According to GFN1-xTB (tight binding), Al2As6Ga3In in P3m1 ((11-20) biaxial strain, ε = -0.5%) has a volume of 23.3 A^3/atom.
According to DFT-PBE, FeNi5 in P-3m1 (uniaxial [0001] strain of +1.2%) has a volume of 11.1 A^3/atom.
At the MS2 level, zincblende CHf (at a pressure of 4 GPa) shows a volume of 15.4 A^3/atom.
At the DFT (LDA) level, N2SnTi4Zn in P-6m2 ((0001) biaxial strain, ε = +0.5%) shows a volume of 13.1 A^3/atom.
According to DFT-PBE, As4BaNi2 in Fddd has a volume of 21.5 A^3/atom.
In the lab, CaO3Ti (Pnma) at ambient pressure shows a volume of 11.18 Å³/atom (diffraction). According to rigid-ion Morse (force field), cubic perovskite CaO3Ti (at a pressure of 2.5 GPa) has a volume of 11.2 A^3/atom.
According to DFT-PBEsol, CdHgS4Sn2 in P3m1 has a volume of 25.6 A^3/atom.
According to DFT-PBE, Ge5STe4 in I4/mmm has a volume of 25.9 A^3/atom.
According to rev-vdW-DF2, Se4VZr in P-6m2 has a volume of 22.6 A^3/atom.
Experimentally, CdF2 (Fm-3m) has a volume of 13.03 Å³/atom (diffraction). At the MACE-MPA-0 (machine-learned potential) level, PbCl2-type CdF2 shows a volume of 12.8 A^3/atom.
Measurements on O3W (P4/nmm) find a volume of 13.83 Å³/atom (diffraction). According to DFT-PBE, tetragonal O3W in P4/nmm has a volume of 14.3 A^3/atom.
At the DFT-PBE level, ordered Mg0.75Zn0.25O in P4/mmm shows a volume of 9.9 A^3/atom.
According to PET-OMat-S (machine-learned potential), ordered Ta0.5Nb0.5C in P3m1 has a volume of 11.3 A^3/atom.
According to DFT-PBE, CLi4SrTe in R3m has a volume of 18.1 A^3/atom.
At the DFT-PBEsol level, N6TaW4Zr in P3m1 ((0001) biaxial strain, ε = +1%) shows a volume of 10.5 A^3/atom.
Measurements on CTi (Fm-3m) find a volume of 10.13 Å³/atom (diffraction). At the PET-OMat-S (machine-learned potential) level, rocksalt CTi shows a volume of 10.2 A^3/atom.
According to revPBE, chalcopyrite MgN2Si in I-42d (uniaxial [001] strain of +0.5%) has a volume of 11.1 A^3/atom.
According to DFT-PBEsol, Ca4PSbO in I4mm (+1.6% biaxial strain in the (001) plane) has a volume of 23.7 A^3/atom.
In the lab, SnTe (Fm-3m) shows a volume of 31.45 Å³/atom (diffraction). According to PBE+SOC, rocksalt SnTe has a volume of 33.4 A^3/atom.
Experimentally, In2Ge2O7 (C2/m) has a volume of 12.73 Å³/atom (300 K, diffraction). According to DFT-PBE, In2Ge2O7 in Fd-3m has a volume of 10.9 A^3/atom.
According to MACE-MPA-0 (machine-learned potential), SrCaCu2Se4 in P4/mmm (-1.5% biaxial strain in the (100) plane) has a volume of 23.7 A^3/atom.
According to PBE+D3(BJ), SbScSeTe2 in Cm has a volume of 27.8 A^3/atom.
At the MACE-MPA-0 (machine-learned potential) level, antiperovskite Cr3GaN shows a volume of 11.2 A^3/atom.
According to MACE-MPA-0 (machine-learned potential), As6GaIn6Sb in R3m (at a pressure of 0.5 GPa) has a volume of 29.4 A^3/atom.
According to GFN1-xTB (tight binding), ordered Hf0.25Ti0.75O2 in Cm ((010) biaxial strain, ε = +1.2%) has a volume of 11.4 A^3/atom.
According to DFT-PBE, AgCuCl2 in P3m1 (+3.6% biaxial strain in the (0001) plane) has a volume of 24.2 A^3/atom.
At the DFT-r2SCAN level, HfMg4S8Ti in P2221 shows a volume of 20.8 A^3/atom.
According to DFT-PBE, AgCuIn2S2Se2 in P-4 ((100) biaxial strain, ε = +1.6%) has a volume of 25.4 A^3/atom.
In the lab, Ag2O (Pn-3m) shows a volume of 17.50 Å³/atom (diffraction). At the DFT (LDA) level, cubic Ag2O shows a volume of 17.0 A^3/atom.
According to rev-vdW-DF2, SnReSe4 in P2/m has a volume of 23.2 A^3/atom.
At the optB88-vdW level, ReSSe in R3m shows a volume of 19.1 A^3/atom.
When TaC (Fm-3m) is measured, the volume is 11.04 Å³/atom (diffraction). According to DFT-PBEsol, TaC in F-43m has a volume of 13.8 A^3/atom.